Simulation summary

We ran hybrid DFT (HSE06) on TlMg2SbO6 [P-1] and found that its theoretical smallest direct gap is 2.82 eV.

We ran hybrid DFT (HSE06) on zirconium tungstate (ZrW2O8) [C2/c] and found that its theoretical smallest direct gap is 4.61 eV. In experiments on ZrW2O8 (P213), the band gap is 4.0 eV.

When CdSn2O5 (cadmium tin oxide) [Cmcm] is calculated with hybrid DFT (HSE06), the theoretical smallest direct gap is 2.32 eV.

We ran DFT (r2SCAN) on HfTiSnO6 (hafnium titanium tin oxide) [P4_2nm] and found that its theoretical smallest direct gap is 2.46 eV.

We ran hybrid DFT (HSE06) on CuHg2AlTe4 [I-42m] and found that its theoretical smallest direct gap is 0.96 eV and its mass per unit volume is 6.65 g/cc.

When LaYTi2O4N2 [Pc] is calculated with DFT (r2SCAN), the theoretical smallest direct gap is 2.30 eV.

When RhIrS3 (rhodium iridium sulfide) [R-3] is calculated with hybrid DFT (HSE06), the theoretical smallest direct gap is 1.77 eV.

We ran hybrid DFT (HSE06) on Rb2KBi2ScS6 [P-3m1] and found that its theoretical smallest direct gap is 2.65 eV.